formula	symmetry	system	functional	remark	result	experimental value
Hf4GeSi	I422	-	DFT (r2SCAN)	-	density of states within about 0.2 eV of the Fermi level 0.368 states/eV per atom; Drude plasma energy (mean over directions) 3.642 eV; Drude plasma energy (in the basal plane) 2.883 eV; Drude plasma energy (along c) 4.813 eV; resistivity times mean free path, ρλ (mean over directions) 19.47 10⁻¹⁶ Ω m²; resistivity times mean free path, ρλ (in the basal plane) 28.70 10⁻¹⁶ Ω m²	-
NaBeN	Cmce, no. 64	-	DFT (r2SCAN)	-	density 2.369 g/cm³; mean distance to the nearest neighbour 1.936 Å; lattice constant a 8.092 Å; lattice constant b 5.638 Å; lattice constant c 5.656 Å; mean distance from the Na site to its 11 nearest neighbours 2.653 Å	-
W₅Al	P4/mmm, no. 123	fixed Cr₅Al cell	DFT-PBEsol	without LO-TO splitting	top optical phonon 489 cm-1	-
Cs₂BaH₄	I4/mmm, no. 139	-	DFT-PBEsol	-	elastic constant C13 5.44 GPa; elastic constant C33 27.31 GPa; elastic constant C44 4.05 GPa; Poisson's ratio (Hill average) 0.283; longitudinal speed of sound in a polycrystal 2.572 km/s; transverse speed of sound in a polycrystal 1.414 km/s	-
Ag₂HOCl	P4mm, no. 99	-	rVV10	-	elastic constant C33 34.56 GPa; elastic constant C44 5.27 GPa; Poisson's ratio (Hill average) 0.456	-
GaAl₅PAs₅	P3m1, no. 156	(0001)-plane biaxial strain: -2.4%	GFN1-xTB (tight binding)	-	volume 21.2 Å³/atom	-
RuAl5	P4/mmm	-	MACE-MPA-0 (machine-learned potential)	-	lowest optical phonon at the zone centre (negative if imaginary) 71.59 cm⁻¹	-
FeSn₂	Fmmm, no. 69	-	DFT-PBEsol	-	density of states within about 0.4 eV of the Fermi level 0.533 states/eV per atom; largest spin moment on one atom 1.685 μB	FeSn2 (I4/mcm): ordered moment = 1.7 μB (for Fe, at 5 K)
Ga₃AlP₂Sb₂	P3m1, no. 156	uniaxial strain ∥ [112̄0]: +2%, transverse dimensions constant	DFT-PBEsol	without LO-TO splitting	top optical phonon 410 cm-1	-
ICl3	P-1	at 6 GPa	rVV10	-	volume 24.2 Å³/atom	ICl3 (P-1) at ambient pressure: volume = 30.47 Å³/atom (diffraction)
Sn₂AlTaO₆	R3̄, no. 148	-	DFT-PBEsol	-	volume 11.8 Å³/atom	-
InGa₂N₃	P3m1, no. 156	-	hybrid DFT (HSE06)	-	theoretical band gap 1.67 eV	-
LaYMo₂N₆	Amm2, no. 38	(010)-plane biaxial strain: -0.75%	DFT-PBEsol	-	theoretical smallest direct gap 0.917 eV	-
Y₂AgSi	Fm3̄m, no. 225	-	PET-OMAD-S (machine-learned potential)	-	shear modulus (Hill average) 31.54 GPa; Young's modulus (Hill average) 83.42 GPa; elastic constant C11 104.8 GPa; elastic constant C12 65.18 GPa; elastic constant C44 43.03 GPa; Poisson's ratio (Hill average) 0.323	-
LiSc2NbO6	R3	-	DFT (r2SCAN)	-	lattice constant a 5.279 Å; lattice constant c 14.34 Å; density 4.113 g/cm³; mean distance to the nearest neighbour 1.990 Å	-
HfZrCrMo₃	R3m, no. 160	-	PET-OMat-S (machine-learned potential)	-	volume 17.4 Å³/atom	-